* HfSe2, nanosheet, in-plane ε_xx = ε_yy = +1.6%: PBE calculated smallest direct gap 1.605 eV
* TiTaC2 in P2/m, monoclinic, +1.5% [001] uniaxial strain: PBE density of states within about 0.4 eV of the Fermi level 0.294 states/eV per atom
* GaAl2As3 in I-4m2, tetragonal, under biaxial strain of -2% in the (001) plane: PBE (remark: doubtful) mean electronic relative permittivity 10.87
* IrCo2Si6 in P-3m1, trigonal: r²SCAN density of states within about 0.2 eV of the Fermi level 0.280 states/eV per atom
* Al3PAsSb in P3m1, trigonal, +1% [11-20] uniaxial strain: PBE lattice constant a 4.114 Å, lattice constant c 10.09 Å, density 3.442 g/cm³, mean distance to the nearest neighbour 2.473 Å, shortest distance from Sb to its first shell of neighbours 2.604 Å, longest distance from Sb to its first shell of neighbours 2.679 Å
* SnCd2Se2Te in Immm: PBEsol volume 25.0 Å³ per atom
* Y3Si6N11 in P4bm, tetragonal, under biaxial strain of +1.5% in the (001) plane: MACE-MPA-0+D3(BJ) (machine-learned potential) volume 12.0 Å³ per atom
* Zr3TiSi4 in Pm: PET-OMAD-S (machine-learned potential) (remark: without LO-TO splitting) highest zone-center phonon frequency 410 cm⁻¹
* Cu3In2AlO6 in C2/m, monoclinic: AM05 mean electron effective mass 0.47 electron masses
* ordered Mg0.5Zn0.5O in Pmma, orthorhombic, +2% equibiaxial strain in (100), other strain components zero: HSE06@PBE calculated band gap 3.08 eV [experiment: Mg0.5Zn0.5O (alloy): band gap 4.5 eV (film, metastable solid solution)]
* Ni3Al5 in P4/mmm, tetragonal, under biaxial strain of +1% in the (001) plane: PBEsol energy relative to the unstrained cell 1.219 meV/atom, mean in-plane stress, positive in tension 1.015 GPa
* InBNAs in P-6m2, hexagonal: HSE06@PBE calculated smallest direct gap 1.233 eV
* HfZr2NbN4 in Cmmm, orthorhombic: r²SCAN (remark: doubtful: it includes the strain energy of another functional's geometry) formation energy -1.79 eV per atom
* α-MoTe2, under uniaxial strain of +3.6% in the [1-100] direction, other dimensions fixed: r2SCAN+rVV10 lowest optical phonon at the zone centre (negative if imaginary) 21.26 cm⁻¹
* Cu2NiSn in Pmmn, +4.5% biaxial strain in the (001) plane: PBEsol strain normal to the (001) plane -4.902 %
* zinc-blende GaN: LAK volume 11.8 Å³ per atom [experiment: GaN (P63mc): volume 11.52 Å³/atom (diffraction)]